compound & symmetry & case & theory & remark & result & measured \\
\hline
Pb2Cd2S3Se & R-3m & - & DFT-LDA & without LO-TO splitting & top zone-centre optical mode 245 cm^-1 & - \\
NiCuO2 & C2/m, No. 12 & +1% biaxial (001) strain at constant perpendicular cell length & r2SCAN+SOC & doubtful & total magnetic moment per atom 0.3 μB/atom & - \\
Sn6SSe4Te & P3m1 & - & DFT (r2SCAN) & doubtful: the gap is so narrow that the bands may be inverted & hole eff. mass (directional harmonic avg.) 0.445 m0 & - \\
Ca2SCl2 & P-3m1, No. 164 & - & r2SCAN+D3(BJ) & without LO-TO splitting & top zone-centre optical mode 295 cm^-1 & - \\
In3AlSbAs3 & R3m & - & GAM & - & volume per atom 31 A^3/atom & - \\
SrLi2SiO4 & I-42m, No. 121 & - & hybrid DFT (HSE06) & - & ΔHf -2.8 eV/atom & - \\
MoTa5 & P4/mmm, No. 123 & - & BLYP & - & calculated bandgap 0.0 eV & - \\
Al2Mo5TiC4 & P3m1, No. 156 & - & DFT (r2SCAN) & - & D(E) averaged from about 0.4 eV below to about 0.4 eV above EF 0.632 states/eV per atom & - \\
Sr2InTaO6 & Fm-3m & - & hybrid DFT (HSE06) & - & lowest zone-center optical phonon frequency (negative if imaginary) -167.9 cm^-1 & - \\
AgCs2PBr6 & Fm-3m, No. 225 & - & hybrid DFT (HSE06) & - & calculated bandgap 1.2 eV & - \\
scheelite WSrO4 & - & - & DFT (PBEsol) & - & calculated bandgap 4.4 eV & - \\
Ca2BaF6 & Immm, No. 71 & - & OFR2 & - & calculated direct band gap 6.814 eV & - \\
Al3RuMn2 & P4/mmm, No. 123 & - & hybrid DFT (HSE06) & doubtful; without LO-TO splitting & top zone-centre optical mode 400 cm^-1 & - \\
BaSbO3 & P-1 & - & hybrid DFT (HSE06) & doubtful & hole eff. mass (directional harmonic avg.) 0.602 m0 & - \\
AuKSe2 & P4/mbm, No. 127 & ε_biax = -3% in the (100) plane & hybrid DFT (HSE06) & - & volume per atom 28 A^3/atom & unstrained AuKSe2 (P4/mbm): volume = 27.16 Å³/atom (diffraction) \\
ordered InSb0.75As0.25 & P3m1, No. 156 & - & DFT (r2SCAN) & - & volume per atom 34 A^3/atom & - \\
Ga2In3PAs4 & Imm2, No. 44 & - & DFT (PBEsol) & - & GH 32.37 GPa; aggregate Young's modulus Y (VRH) 82.78 GPa; Poisson's ratio from the Hill-averaged bulk and shear moduli 0.279; empirically predicted hardness HV 4.888 GPa; polycrystalline longitudinal sound velocity 4.444 km/s; aggregate shear-wave velocity VS 2.462 km/s & - \\
In4ZnMgO8 & F-43m, No. 216 & under uniaxial strain of -2.25% in the [111] direction & DFT (r2SCAN) & without LO-TO splitting & top zone-centre optical mode 605 cm^-1 & - \\
GaNb2 & I4/mmm, No. 139 & - & PBEsol+SOC & without LO-TO splitting & top zone-centre optical mode 211 cm^-1 & - \\
NaTlS & P4/nmm, No. 129 & - & hybrid DFT (HSE06) & - & ΔHf -0.7 eV/atom & - \\
HgCd5S4Se2 & C2, No. 5 & - & PET-OMat-S+D3(BJ) (machine-learned potential) & - & GH 17.99 GPa; aggregate Young's modulus Y (VRH) 44.83 GPa; highest zone-center phonon frequency of the computed cell 317.3 cm^-1; Hg3S2Se–Cd3S2Se mixing energy (C2 endmembers as reference) 7.912 meV/atom; Poisson's ratio from the Hill-averaged bulk and shear moduli 0.246; polycrystalline longitudinal sound velocity 2.904 km/s & - \\
Sn2InNi3 & Cmmm, No. 65 & - & HISS & - & calculated bandgap 0.0 eV & - \\
CdCsAs & C2/m, No. 12 & - & DFT (r2SCAN) & doubtful & direction-averaged optical dielectric constant 7.040; direction-averaged n(0) 2.653 & - \\
ordered BaAs0.25P2.75 & P1, No. 1 & - & PET-MAD-S 1.6 (machine-learned potential) & - & ΔHf -0.8 eV/atom & - \\
BiLi3S4 & I-42m, No. 121 & - & PET-MAD-S 1.6 (machine-learned potential) & - & bulk modulus K 30 GPa & - \\
GaAl3P3Sb & Amm2 & - & hybrid DFT (HSE06) & - & calculated direct band gap 1.149 eV & - \\
ThOHCl & R-3m & - & r2SCAN+D3(BJ) & - & unit-cell parameter a 3.915 Å; length of lattice vector c 30.32 Å; density 7.041 g/cm³; average nearest-neighbor distance 2.438 Å & - \\
Sn4Zn3MgSc4 & Imm2, No. 44 & - & DFT (r2SCAN) & - & lowest zone-center optical phonon frequency (negative if imaginary) -32.32 cm^-1 & - \\
Ir2AgZn3 & Cmmm & - & DFT-LDA & - & volume per atom 13 A^3/atom & - \\
NbVN2 & Pmm2, No. 25 & at the lattice parameters of TaNbN2 & TM & - & D(E) averaged from about 0.2 eV below to about 0.2 eV above EF 0.118 states/eV per atom & - \\
ordered CdSe0.5S0.5 & P-4m2, No. 115 & m/n superlattice, m = 2, n = 2 & AM05 & - & volume per atom 27 A^3/atom & - \\
Sc2ZrTiAg8 & I4/mmm & - & HSEsol & - & volume per atom 18 A^3/atom & - \\